Crystal; Space group; System; observed; Theory; Result
VSnSe4; C2/m; sheet, 1 layer; -; r²SCAN+rVV10; magnetic moment 0.18 μB per atom
Sn₃C₅; P4̄3m; -; -; LDA; volume 12.3 Å3/atom
ordered Ga₀.₇₅Al₀.₂₅As; P1; neutral V_{Al} center, +1% equibiaxial strain in (001) ∥ cubic {311}, supercell size: 32 atoms, pure elemental reservoirs; -; PET-OMat-S (machine-learned potential); E_f 3.37 eV
Si; -; (001) slab, hydrogen-terminated film, 5.5 Å thick; -; WC; CBM depth below vacuum 3.44 eV
CuAlCr₄S₈; F4̄3m; -; -; GGA-PBE; calculated gap between the highest occupied and lowest unoccupied levels 0.078 eV
L12 ScPd₃; -; Si_{Pd} center, 1 out of 24; -; GGA-PBEsol; "lattice parameter a 3.937 Å; average distance from the dopant site to its 12 nearest neighbors 2.758 Å; relative variation of the volume per atom -0.526 %"
Al₆Sb₄AsP; C222; -; -; MACE-MPA-0+D3(BJ) (machine-learned potential); "Hill-averaged shear modulus G_H 28.23 GPa; Hill-averaged Young's modulus 74.48 GPa; frequency of the highest optical mode at Γ in the computed cell 361.2 cm⁻¹; mixing enthalpy with respect to I4̄m2 Al₃Sb₂P and I4̄m2 Al₃Sb₂As -0.786 meV per atom"
Ta2NbC3; Immm; -; -; GGA-PBE; electronic DOS in a window of about ±0.2 eV centered on the Fermi energy 0.321 states/eV per atom
zinc-blende GaAs; F-43m; -; shear modulus 46.6 GPa, Young's modulus 120 GPa (zincblende), C11 118.1 GPa, C12 53.72 GPa (single crystal, 300 K), C44 59.4 GPa (zinc blende), Poisson's ratio 0.244 (isotropic average of measured elastic constants); PET-OMat-S (machine-learned potential); "Hill-averaged shear modulus G_H 38.19 GPa; Hill-averaged Young's modulus 94.25 GPa; second-order elastic constant C11 95.06 GPa; second-order elastic constant C12 41.03 GPa; second-order elastic constant C44 48.16 GPa; Poisson's ratio (Hill) 0.234"
InP; -; thin (110)-oriented layer, ~13 Å thick, outermost P replaced by As; -; HSE06@PBE; calculated VBM–CBM gap 1.45 eV
TaVO5; Pmn21; (100) surface, 5.6 Å film; -; HSEsol; calculated VBM–CBM gap 2.98 eV
spinel MgRh₂O₄; -; -; a = 8.53 Å (spinel); GGA-PBEsol; lattice parameter a 8.563 Å